First-principles data

At the DFT (r2SCAN) level, NaCl-type BaTe shows an isotropic average of the lattice thermal conductivity tensor at 300 K of 8.592 W/(m K) and an isotropic average of the lattice thermal conductivity tensor at 300 K in the absence of isotopic disorder of 8.898 W/(m K).

According to DFT-PBEsol, Hg₂Zn₄S₃Se₃ (space group P3m1, No. 156) (uniaxial strain ε = +2% along [0001]) has an energy relative to the unstrained structure of 2.626 meV/atom and a uniaxial stress (tension positive) of 1.874 GPa.

At the DFT (r2SCAN) level, cubic MnZrF6 (space group Fm-3m) (+0.5% biaxial strain in the (001) plane) shows a lowest optical phonon frequency at Γ (imaginary shown as negative) of 16.01 cm-1.

According to DFT-PBEsol, Nb₂VAlN₂ (space group Imm2, No. 44) has a K0 of 209 GPa.

At the DFT (r2SCAN) level, Mg₂Zn₂STeSe₂ (space group Pmm2, No. 25) (remark: doubtful) shows a harmonic mean of the directional hole effective masses of 0.524 m_0.

At the PET-OMat-S (machine-learned potential) level, InSi₃C₃N (space group Pm, No. 6) shows a Debye characteristic temperature from elastic data of 799.4 K.

According to hybrid DFT (HSE06), CuO (space group P4₂/mmc, No. 131) (biaxial ε∥ = +4.5%, (100) plane) has a lowest optical phonon frequency at Γ (imaginary shown as negative) of 90.99 cm-1.

At the DFT (r2SCAN) level, Ba2AuP (space group Fm-3m) (-0.75% biaxial strain in the (111) plane) (remark: without LO-TO splitting) shows a highest Γ-point phonon frequency of 146 cm-1.

According to BLYP, 2H-GaP has a volume per atom of 21.9 Å³ per atom. In the lab, GaP (F-43m) shows a volume of 20.24 Å³/atom (diffraction).

According to hybrid DFT (HSE06), Cd2SeTe (space group R3m) (+1% uniaxial strain along [0001]) has a calculated minimum direct energy gap of 0.999 eV.

According to hybrid DFT (HSE06), SrSbBiO6 (space group P312) has a calculated E_gap of 3.31 eV.

According to hybrid DFT (HSE06), LuTaO₄ (space group P2/c, No. 13) (uniaxial strain ε = +1.6% along [010]) has a volume per atom of 12.5 Å³ per atom. When unstrained LuTaO4 (P2/c) is measured, the volume is 11.92 Å³/atom (diffraction).

According to GW (G₀W₀@HSE06), Ga₂BP₃ (space group P3m1, No. 156) has a calculated E_gap of 1.80 eV.

According to hybrid DFT (HSE06), Al₄TiGeO₁₀ (space group Amm2, No. 38) has an enthalpy of formation of -2.86 eV atom⁻¹.

At the DFT (r2SCAN) level, Ga₅N₄P (space group R3m, No. 160) shows a volume per atom of 12.9 Å³ per atom.

At the DFT-PBEsol level, SrNiCuSi (space group P6̄m2, No. 187) shows a volume per atom of 18.5 Å³ per atom.

According to HISS+SOC, Cd2Zn3Se3Te2 (space group R3m) (-1% biaxial strain in the (11-20) plane) has a calculated E_gap of 0.99 eV.

At the PET-OMAD-S (machine-learned potential) level, Al₄SiC₄ (space group P6₃mc, No. 186) (+1.5% biaxial strain in (0001), no Poisson relaxation) shows a lowest optical phonon frequency at Γ (imaginary shown as negative) of 79.41 cm-1.

According to rVV10, 1T-PtSe₂ (using the CrSe₂ cell parameters) (remark: doubtful: the gap is so narrow that the bands may be crossed or inverted) has a calculated minimum direct energy gap of 0.350 eV.

At the MEAM (force field) level, MoPt₃ (space group Pmmn, No. 59) shows a lowest optical phonon frequency at Γ (imaginary shown as negative) of 61.02 cm-1.

At the vdW-DF2 level, Sn₂PtS₃Se₃ (space group Cm, No. 8) (under an applied pressure of 1 GPa) shows a volume per atom of 25.1 Å³ per atom.

According to optB88-vdW, Cu₂HgSnSTe₃ (space group Cm, No. 8) (under an applied pressure of 3 GPa) has a calculated E_gap of 0.00 eV.

At the DFT (r2SCAN) level, RbTlCuAuI₄ (space group C2, No. 5) (uniaxial strain ε = +1% along [100]) shows a volume per atom of 40.1 Å³ per atom.

According to MACE-MPA-0 (machine-learned potential), MoNi2 (space group C2/c) has an arithmetic mean of the Voigt and Reuss shear moduli of 83.99 GPa, a VRH-averaged elastic modulus E of 225.5 GPa, a Poisson's ratio (Voigt–Reuss–Hill average) of 0.342, a longitudinal sound velocity vl (polycrystalline) of 6.093 km s⁻¹, a polycrystalline shear wave velocity of 2.983 km s⁻¹ and a Debye characteristic temperature from elastic data of 429.7 K.